Simulation summary

Compound & Space group & experiment & Method & Remark & Result \\
\hline
Ag-Cu-In compound Ag$_{2}$CuIn & No. 25 & - & r2SCAN meta-GGA & doubtful: it relaxed to a cell whose proportions differ from the given one's by over 8% & bulk modulus 97 GPa \\
Cu3Au-type NbIr$_{3}$ & - & volume 14.75 Å³/atom (diffraction) & optB88-vdW & - & mean atomic volume 15.2 Å3/atom \\
Sc-Pd-Zn compound Sc$_{2}$Pd$_{2}$Zn & No. 12 & - & SOGGA & - & average DOS within approximately ±0.4 eV of the Fermi level 0.684 states/eV per atom \\
NaLiTa2S4 & P-3m1 & - & WC & - & calculated bandgap 0.61 eV \\